1. β-Nb3Br8: rVV10 unit cell dimension a 7.177 Å, length of lattice vector c 38.984 Å; vs experiment: a = 7.08, c = 38.975 Å (β)
2. spinel CdCr2O4 (space group Fd-3m): HSE06 hybrid DFT unit cell dimension a 8.598 Å; vs experiment: a = 8.6 Å (H1_1 (spinel type), diffraction)
3. gray As: r2SCAN+D4, Reuss's bound, as under hydrostatic pressure bulk modulus K 22 GPa; vs experiment: bulk modulus = 59 GPa
4. AlN: r2SCAN0 polycrystalline shear modulus G 139 GPa, orientation-averaged Young's modulus 345 GPa, effective isotropic Poisson ratio 0.241, elastic tensor component C11 429 GPa, elastic tensor component C12 147 GPa, elastic tensor component C13 113 GPa; vs experiment: shear modulus = 135 GPa (isotropic average of measured elastic constants), Young's modulus = 320 GPa (295 K, ultrasonic pulse-echo overlap), Poisson's ratio = 0.25 (ceramic, 298 K), C11 = 410 GPa (wurtzite, 300 K), C12 = 148.5 GPa (single crystal, 300 K), C13 = 98.9 GPa (single crystal, 300 K)
5. B2 HfCo (space group Pm-3m): RPBE unit cell dimension a 3.198 Å; vs experiment: a = 3.164 Å (CsCl type)
6. inverse spinel Fe2MgO4 (space group Imma, No. 74): B3LYP static k value 17; vs experiment: Fe2MgO4 (Fd-3m): static permittivity = 9.66 (298 K, at 4.5 GHz, quenched from 1200 C)
7. rock-salt RbCl (space group Fm-3m): r2SCAN+D4 elastic tensor component C33 42.4 GPa, elastic tensor component C44 4.7 GPa, elastic tensor component C66 4.7 GPa; vs experiment: C44 = 4.7 GPa (rock salt, single crystal)
8. LiI (space group Fm-3m, No. 225): r2SCAN+rVV10 static k value 15; vs experiment: static permittivity = 16.85
9. 2H-SnS2 (space group P-3m1): BEEF-vdW formation enthalpy -0.4 eV per atom; vs experiment: formation enthalpy = -36.7 kcal/mol, or -0.53 eV/atom (berndtite)
10. Cs2AgInCl6 double perovskite (space group Fm-3m): revPBE+D3 volume per atom 30 Å^3/atom; vs experiment: volume = 28.68 Å³/atom (213 K, diffraction)
11. rutile-type MnF2: RPBE (remark: of the electrons alone, at long wavelengths) optical refractive index 1.64, refractive index anisotropy (Δn) 0.00864; vs experiment: refractive index = 1.4 (single crystal, at 6000 nm), size of the birefringence = 0.029 (at 632 nm)
12. MnBaF4 (space group Cmc21, No. 36): optB86b-vdW theoretical E_g (direct) 2.69 eV
13. rock salt AgCl: BLYP ε_inf 4.71; vs experiment: electronic permittivity = 4
14. H-form P4O10: PBE0 unit cell dimension a 11.313 Å, length of lattice vector c 13.855 Å; vs experiment: a = 10.229, c = 13.526 Å (diffraction)
15. α-Cd3P2 (space group P42/nmc), on the r2SCAN structure: PBE0 theoretical E_g (direct) 1.27 eV; vs experiment: band gap = 0.55 eV (tetragonal)
16. YCsTe3O8 (space group R-3, No. 148): BEEF-vdW formation enthalpy -1.7 eV per atom
17. CsSbSe2 (space group P21/c, No. 14), at the r2SCAN+rVV10 geometry: DD-r2SCANH with spin-orbit coupling theoretical E_g (direct) 2.55 eV
18. rock salt AgF (space group Fm-3m, No. 225): B3LYP theoretical E_g (direct) 3.33 eV; vs experiment: smallest direct gap = 4.63 eV (single crystal, direct transition at zone centre)
19. γ-CsPbI3 (space group Pnma): r2SCAN+D4 volume per atom 48 Å^3/atom; vs experiment: volume = 47.46 Å³/atom (295 K, diffraction)
20. In3Ru (space group P42/mnm, No. 136): DFT-LDA unit cell dimension a 6.915 Å, length of lattice vector c 7.172 Å; vs experiment: a = 7.003, c = 7.247 Å (diffraction)
21. B2 TlCl, at the r2SCAN+rVV10 geometry: r2SCAN with spin-orbit coupling, by independent particles and with the shift to HSE06's gap, at 589 nm optical refractive index 2.48, refractive index anisotropy (Δn) 0.000; vs experiment: refractive index = 2.223 (CsCl type, at 650 nm)
22. Cr2(SO4)3 (space group R-3): DFT-LDA (remark: in its own antiferromagnetic order) net magnetic moment μ 0.0 μB per atom
23. BaV2O8Se (space group Pnma, No. 62): SCAN volume per atom 14 Å^3/atom; vs experiment: volume = 14.02 Å³/atom (296 K, diffraction)
24. Gd3Ga5O12 (space group Ia-3d): PBE+D3 m_spin(Gd) 6.83 Bohr magnetons
25. TmPt2 (space group Fd-3m): optB88-vdW volume per atom 19 Å^3/atom; vs experiment: volume = 17.97 Å³/atom (diffraction)
26. YAP (AlYO3): vdW-DF-cx elastic tensor component C33 381 GPa, elastic tensor component C44 139 GPa, elastic tensor component C66 161 GPa
27. defect chalcopyrite Ga2HgSe4, at the r2SCAN+rVV10 geometry: DD-r2SCANH with spin-orbit coupling theoretical E_g (direct) 1.98 eV; vs experiment: smallest direct gap = 1.95 eV (thiogallate, 300 K, optical)
28. Cs2SO4 (space group Pnma): BLYP formation enthalpy -1.8 eV per atom; vs experiment: formation enthalpy = -1420 kJ/mol (II, 298 K)
29. Ta2Ba3Se9 (space group P21/c, No. 14), at the r2SCAN+rVV10 geometry: G0W0@r2SCAN, plus r2SCAN's shift by spin-orbit coupling theoretical bandgap energy 2.3 eV; vs experiment: band gap = 1.6 eV (monoclinic Ba3TM2Se9 type, powder, 298 K, UV-vis diffuse reflectance)
30. cubanite (Fe2CuS3): r2SCAN0 polycrystalline shear modulus G 24.5 GPa, orientation-averaged Young's modulus 65.5 GPa, effective isotropic Poisson ratio 0.339, elastic tensor component C11 101 GPa, elastic tensor component C12 43.2 GPa, elastic tensor component C13 46.5 GPa
31. β-Ge3N4 (space group P63/m): MS2 volume per atom 12 Å^3/atom
32. double perovskite EuBa2SbO6: RPBE volume per atom 16 Å^3/atom; vs experiment: volume = 15.29 Å³/atom (diffraction)